Calculated properties

When delafossite AlAgO₂ [R3̄m] is calculated with DD-r2SCANH with spin-orbit coupling, the calculated E_gap is 3.3 eV. As measured, AlAgO2 (R-3m) has a band gap of 3.2 eV (3-layer polytype, powder, diffuse reflectance).

When HgCu₂SiTe₃Se [Cm] is calculated with HSE06 hybrid DFT, the calculated E_gap is 0.7 eV.

When VNa₃O₄ [Pnma] is calculated with HSE06 hybrid DFT, the calculated E_gap is 5.7 eV.

We ran HSE06 hybrid DFT on Ga₉Na₇S₁₆ [P1] and found that its calculated E_gap is 3.0 eV.

We ran r2SCAN meta-GGA on Rh₅NbSe [P4/mmm] and found that its calculated E_gap is 0.0 eV.

We ran HSE06 hybrid DFT on PbSi₃C₄ [P4̄3m] and found that its calculated E_gap is 2.8 eV.

We ran HSE06 hybrid DFT on Dy3YN4 [P63/mmc] (remark: 4f levels left out) and found that its calculated E_gap is 1.5 eV.

When famatinite-type Ga₃InN₄ is calculated with HSE06 hybrid DFT, the calculated E_gap is 2.2 eV. In the lab, Ga3InN4 (alloy, P63mc) shows a band gap of 2.55 eV (film, 105 nm, 295 K, optical transmission).